1. GaAl4PSb4 (space group R3m): DFT (r2SCAN) unit-cell parameter a 4.264 Å, cell parameter along the c axis 52.28 Å, theoretical density 4.210 g/cm³, avg. NN distance rNN 2.574 Å, shortest bond length from P to its first coordination sphere 2.379 Å, longest center-to-vertex distance in the P coordination polyhedron 2.545 Å
2. delafossite LaCuO2 (space group R-3m), +1% uniaxial strain along [11-20]: hybrid DFT (HSE06) unit-cell parameter a 3.836 Å, cell parameter along the c axis 16.99 Å, theoretical density 5.359 g/cm³, avg. NN distance rNN 1.965 Å, shortest bond length from La to its first coordination sphere 2.438 Å, longest center-to-vertex distance in the La coordination polyhedron 2.451 Å [measured: unstrained LaCuO2 (delafossite, R-3m): a = 3.833, c = 17.092 Å]
3. Mg4ZnO5 (space group R-3m), at 3 GPa: DFT (r2SCAN) unit-cell parameter a 2.963 Å, cell parameter along the c axis 36.26 Å, theoretical density 4.385 g/cm³, avg. NN distance rNN 2.088 Å, shortest bond length from O to its first coordination sphere 2.076 Å, longest center-to-vertex distance in the O coordination polyhedron 2.124 Å
4. spinel Mg2SiO4: DFT (r2SCAN) unit-cell parameter a 8.062 Å, theoretical density 3.567 g/cm³, avg. NN distance rNN 1.778 Å, average nearest-neighbor distance around Si (CN = 4) 1.664 Å [measured: a = 8.082 Å (spinel), density = 3.56 g/cm³ (spinel, 298 K)]
5. Cu2CdSiS2Te2 (space group C2): hybrid DFT (HSE06) unit-cell parameter a 12.36 Å, lattice constant b 5.823 Å, cell parameter along the c axis 5.809 Å, theoretical density 5.178 g/cm³, avg. NN distance rNN 2.348 Å, lattice angle β of the conventional cell 115.8 °
6. Mo2SeTe3 (space group Pm), +3% uniaxial strain along [100]: r²SCAN+D3(BJ) unit-cell parameter a 6.487 Å, lattice constant b 3.359 Å, cell parameter along the c axis 6.882 Å, theoretical density 7.241 g/cm³, avg. NN distance rNN 2.641 Å, shortest bond length from Se to its first coordination sphere 2.494 Å
7. SnSi3 (space group P-4m2): DFT (r2SCAN) unit-cell parameter a 4.033 Å, cell parameter along the c axis 5.751 Å, theoretical density 3.603 g/cm³, avg. NN distance rNN 2.438 Å, shortest bond length from Si to its first coordination sphere 2.397 Å, longest center-to-vertex distance in the Si coordination polyhedron 2.561 Å
8. GaAlN2 (space group P-4m2), at 5 GPa: DFT (r2SCAN) unit-cell parameter a 3.116 Å, cell parameter along the c axis 8.783 Å, theoretical density 4.857 g/cm³, avg. NN distance rNN 1.898 Å, shortest bond length from N to its first coordination sphere 1.878 Å, longest center-to-vertex distance in the N coordination polyhedron 1.934 Å
9. Nb4Ni4SiGe3 (space group I4mm), +0.75% uniaxial strain along [110]: DFT (r2SCAN) unit-cell parameter a 5.108 Å, cell parameter along the c axis 12.96 Å, theoretical density 8.371 g/cm³, avg. NN distance rNN 2.435 Å, shortest bond length from Ge to its first coordination sphere 2.355 Å, longest center-to-vertex distance in the Ge coordination polyhedron 2.696 Å
10. Ba2Ag3Ga (space group Pmm2): DFT-PBEsol unit-cell parameter a 4.326 Å, lattice constant b 4.759 Å, cell parameter along the c axis 8.121 Å, theoretical density 6.635 g/cm³, avg. NN distance rNN 2.931 Å
11. PbTi2SnO6 (space group Amm2), +3.6% biaxial strain in the (001) plane: DFT (r2SCAN) unit-cell parameter a 3.956 Å, lattice constant b 7.881 Å, theoretical density 6.521 g/cm³, avg. NN distance rNN 1.983 Å, shortest bond length from O to its first coordination sphere 1.731 Å, longest center-to-vertex distance in the O coordination polyhedron 2.053 Å
12. scheelite-type BaWO4 (space group I41/a), -3% biaxial strain in the (001) plane: DFT (r2SCAN) unit-cell parameter a 5.475 Å, cell parameter along the c axis 13.10 Å, theoretical density 6.516 g/cm³, avg. NN distance rNN 1.935 Å, shortest bond length from Ba to its first coordination sphere 2.713 Å, longest center-to-vertex distance in the Ba coordination polyhedron 2.762 Å [measured: unstrained BaWO4 (H0_4 type, tetragonal, I41/a): a = 5.6, c = 12.639 Å (X-ray diffraction); unstrained BaWO4 (tetragonal, I41/a): density = 6.35 g/cm³]
13. orthorhombic Cu2ZnSiS4, at 5 GPa: DFT (r2SCAN) unit-cell parameter a 7.180 Å, lattice constant b 6.292 Å, cell parameter along the c axis 6.028 Å, theoretical density 4.253 g/cm³, avg. NN distance rNN 2.169 Å, shortest bond length from Cu to its first coordination sphere 2.229 Å [measured: Cu2ZnSiS4 (orthorhombic wurtz-stannite, Pmn21) at ambient pressure: density = 3.94 g/cm³ (observed); Cu2ZnSiS4 (Pmn21): a = 7.437, b = 6.4, c = 6.139 Å (single crystal, 296 K, single-crystal X-ray diffraction, on the paper's own axes)]
14. SiS2 (space group Pna21): DFT (r2SCAN) unit-cell parameter a 5.885 Å, lattice constant b 7.793 Å, cell parameter along the c axis 5.797 Å, theoretical density 2.304 g/cm³, avg. NN distance rNN 2.129 Å [measured: SiS2 (Ibam): density = 2020 kg/m³ (298 K)]
15. brownmillerite Sr2In2O5 (space group Ima2), +1.6% uniaxial strain along [100]: DFT (r2SCAN) unit-cell parameter a 16.11 Å, lattice constant b 6.030 Å, cell parameter along the c axis 5.811 Å, theoretical density 5.704 g/cm³, avg. NN distance rNN 2.166 Å, shortest bond length from O to its first coordination sphere 2.033 Å [measured: Sr2In2O5 (Ima2): a = 15.84, b = 6.049, c = 5.81 Å (diffraction, on the paper's own axes)]
16. AuCu2SbS4 (space group I-42m), +2% uniaxial strain along [001]: DFT (r2SCAN) unit-cell parameter a 5.482 Å, cell parameter along the c axis 11.03 Å, theoretical density 5.750 g/cm³, avg. NN distance rNN 2.340 Å, shortest bond length from Au to its first coordination sphere 2.496 Å, longest center-to-vertex distance in the Au coordination polyhedron 2.496 Å